{"formula": "NaCdP", "sg": "P63mc", "xc": "LDA", "average volume per atom [Å³ per atom]": 23.9}
{"formula": "trigonal ZrSe₂", "sg": "P3̄m1", "case": "at 3 GPa", "xc": "GFN1-xTB (tight binding)", "remark": "doubtful: it relaxed to a cell whose proportions differ from the given one's by over 8%", "average volume per atom [Å³ per atom]": 23.0}
{"formula": "CaBi2Pb", "sg": "P4/mmm", "case": "+0.5% uniaxial strain along [100]", "xc": "TPSS", "average volume per atom [Å³ per atom]": 30.6}
{"formula": "orthorhombic CsAlSeTe", "sg": "Fmmm", "case": "+1.5% uniaxial strain parallel to [010]", "xc": "optB88-vdW", "average volume per atom [Å³ per atom]": 34.8}
{"formula": "rhombohedral Sb₂Te₃", "sg": "R3̄m", "xc": "PET-MAD-S 1.6+D3(BJ) (machine-learned potential)", "average volume per atom [Å³ per atom]": 32.9, "expt.": "volume = 31.97 Å³/atom (302 K, diffraction)"}
{"formula": "tetragonal Fe₅Co₃Pd₂", "sg": "P4/mmm", "xc": "PET-OMat-S (machine-learned potential)", "average volume per atom [Å³ per atom]": 12.4}
{"formula": "GaHF2", "sg": "P4/mmm", "xc": "SevenNet-0 (machine-learned potential)", "average volume per atom [Å³ per atom]": 12.7}
{"formula": "YScTa2O8", "sg": "Cm", "xc": "PBEsol", "average volume per atom [Å³ per atom]": 12.9}
{"formula": "W3Mo5N8", "sg": "P3m1", "case": "+0.8% uniaxial strain along [0001]", "xc": "PBEsol", "average volume per atom [Å³ per atom]": 9.9}
{"formula": "tetragonal Cd₃SnS₂Te₂", "sg": "P4/mmm", "case": "at 0.5 GPa", "xc": "r²SCAN", "average volume per atom [Å³ per atom]": 25.3}
{"formula": "monoclinic ordered Hf₀.₅Ti₀.₅O₂", "sg": "P2₁/m", "xc": "PBEsol", "average volume per atom [Å³ per atom]": 10.5}
{"formula": "monoclinic Cd₃ZnS₂Se₂", "sg": "Pm", "case": "+0.75% uniaxial strain parallel to [010]", "xc": "PET-MAD-S 1.6 (machine-learned potential)", "average volume per atom [Å³ per atom]": 25.5}
{"formula": "orthorhombic ZrV₂W₃", "sg": "Cmmm", "xc": "SevenNet-l3i5 (machine-learned potential)", "average volume per atom [Å³ per atom]": 16.4}
{"formula": "W2TiVO8", "sg": "Cm", "xc": "PBEsol", "remark": "doubtful: it relaxed to a cell whose proportions differ from the given one's by over 8%", "average volume per atom [Å³ per atom]": 10.5}
{"formula": "orthorhombic ordered Sn₀.₃₇₅Ge₀.₃₇₅Si₀.₂₅", "sg": "Pmm2", "case": "-1% uniaxial strain parallel to [010]", "xc": "GFN1-xTB (tight binding)", "average volume per atom [Å³ per atom]": 26.7}
{"formula": "TaNb2N3", "sg": "Cmcm", "case": "Cmcm order with 56% unlike pairs", "xc": "MACE-MPA-0 (machine-learned potential)", "average volume per atom [Å³ per atom]": 10.8}
{"formula": "monoclinic HfNiGeSi", "sg": "Pm", "case": "-1.2% (001) biaxial strain", "xc": "PBE", "average volume per atom [Å³ per atom]": 15.6}
{"formula": "ZrNbO4", "sg": "P-4m2", "xc": "r²SCAN", "average volume per atom [Å³ per atom]": 10.9}
{"formula": "BaPbHf2O6", "sg": "P4/mmm", "case": "-3% biaxial strain in the (001) plane", "xc": "LDA", "average volume per atom [Å³ per atom]": 13.0}
{"formula": "monoclinic Ge₉Si₂C₅", "sg": "Pm", "case": "at 12 GPa", "xc": "PET-MAD-S 1.6 (machine-learned potential)", "average volume per atom [Å³ per atom]": 13.8}
{"formula": "Cd2STe", "sg": "P3m1", "xc": "PBEsol", "average volume per atom [Å³ per atom]": 29.3}
{"formula": "hexagonal ordered Na₀.₅Li₀.₅Te", "sg": "P6₃/mmc", "xc": "LDA", "average volume per atom [Å³ per atom]": 26.3}
{"formula": "orthorhombic In₄AlP₄As", "sg": "Imm2", "xc": "GFN1-xTB (tight binding)", "average volume per atom [Å³ per atom]": 25.5}
{"formula": "trigonal LaYO₃", "sg": "P3̄m1", "case": "+3.6% (0001) biaxial strain", "xc": "LDA", "average volume per atom [Å³ per atom]": 14.5}